Calculated properties

Pb<sub>2</sub>AuI<sub>7</sub> (space group P-1) was studied in SG4 (remark: doubtful), where its mean electron effective mass equals 0.46 electron masses.
In2Sb2S3Te3 (space group R-3m) was studied in r²SCAN+D3(BJ), where its formation energy equals -0.42 eV per atom.
CrSi<sub>2</sub> (space group Fddd) (under biaxial strain of +2% in the (001) plane) was studied in HSE, where its volume equals 11.7 Å³ per atom. In experiments on unstrained CrSi2 (P6422), the volume is 12.02 Å³/atom (diffraction).
L12 Ni3Ge (space group Pm-3m) was studied in DFT-LDA, where its volume equals 10.6 Å³ per atom.
Within r²SCAN, Sc<sub>3</sub>Ir<sub>2</sub>Zn (space group P4/mmm) is found to have a resistivity at 300 K of 12.9 μΩ cm.
PtCuIn<sub>4</sub> (space group I422) was studied in r²SCAN (remark: doubtful), where its density of states within about 0.2 eV of the Fermi level equals 0.354 states/eV per atom.
KLiBe2P2 (space group C2/m) was studied in PET-OMAD-S+D3(BJ) (machine-learned potential), where its highest zone-centre vibration of the computed cell equals 684.4 cm⁻¹.
Within PET-MAD-S 1.6 (machine-learned potential), HfZrN<sub>2</sub> (space group P6<sub>3</sub>/mmc) is found to have a volume of 11.9 Å³ per atom.
Within r²SCAN, MgCu<sub>2</sub>SiS<sub>4</sub> (space group I-42m) ((001)-plane biaxial strain: +2.25%, cell clamped out of plane) is found to have an energy relative to the unstrained cell of 10.33 meV/atom and a mean in-plane stress, positive in tension of 3.757 GPa.
Within optB88-vdW, TiSnPtSe<sub>6</sub> (space group P3m1) is found to have a formation energy of -0.60 eV per atom.
Within r²SCAN, fluorite-type PtSn<sub>2</sub> (space group Fm-3m) (under biaxial strain of +2.4% in the (110) plane) (remark: without LO-TO splitting) is found to have a highest zone-center phonon frequency of 144 cm⁻¹.
BaLuO6Br (space group P312) was studied in GGA-PBEsol, where its volume equals 15.5 Å³ per atom.
Within r²SCAN, Co<sub>2</sub>AgAl (space group Fmmm) is found to have a density of states within about 0.4 eV of the Fermi level of 0.474 states/eV per atom, a spin polarisation near the Fermi level of -29.83 %, a highest zone-centre vibration of the computed cell of 302.4 cm⁻¹ and a largest spin moment on one atom of 1.691 μB.
Sn<sub>2</sub>O<sub>3</sub> (space group C2/m) was studied in r²SCAN+rVV10, where its mean distance from O to its 3 nearest neighbours equals 2.093 Å.
Within BLYP, Rb<sub>2</sub>SeCl<sub>4</sub>IBr (space group I4mm) is found to have a formation energy of -1.04 eV per atom.
Within MACE-MPA-0+D3(BJ) (machine-learned potential), In4Se3S (space group R3m) is found to have a volume of 29.4 Å³ per atom.
Within r²SCAN, SnSi3CGe3 (space group P3m1) is found to have a volume of 19.9 Å³ per atom.
K<sub>4</sub>IBrCl<sub>2</sub>F<sub>4</sub> (space group Amm2) ((001)-plane biaxial strain: -4.5%, cell clamped out of plane) was studied in rev-vdW-DF2, where its theoretical band gap equals 1.38 eV.
Within GGA-PBEsol, CsAuCdTe2 (space group Cmme) is found to have a hole mass (harmonic mean over directions) of 0.519 m_e, a shear modulus (Hill average) of 5.88 GPa, a Young's modulus (Hill average) of 15.82 GPa, a Poisson's ratio (Hill average) of 0.345 and a longitudinal speed of sound in a polycrystal of 1.948 km/s.
RuNi<sub>2</sub>Si<sub>3</sub> (space group P4/mmm) (in the unit cell of RuNi<sub>2</sub>Ga<sub>3</sub>) was studied in HSE, where its density of states within about 0.2 eV of the Fermi level equals 0.198 states/eV per atom.
MgZnO<sub>2</sub> (space group P-4m2) ((001)-plane biaxial strain: -4.5%, cell clamped out of plane) was studied in rigid-ion Morse (force field), where its energy relative to the unstrained cell equals 47.52 meV/atom and its mean in-plane stress, positive in tension equals -15.84 GPa.
Within GGA-PBEsol, ReRh<sub>2</sub> (space group Immm) (remark: without LO-TO splitting) is found to have a highest zone-center phonon frequency of 247 cm⁻¹.
MgLu<sub>2</sub>GeO<sub>6</sub> (space group R3) (under biaxial strain of -2.4% in the (0001) plane) was studied in SevenNet-0 (machine-learned potential), where its volume equals 11.2 Å³ per atom.
cubic Ba2IrZnO6 (space group No. 225) (at p = 12 GPa) was studied in HSE (remark: not the ground state), where its volume equals 12.3 Å³ per atom.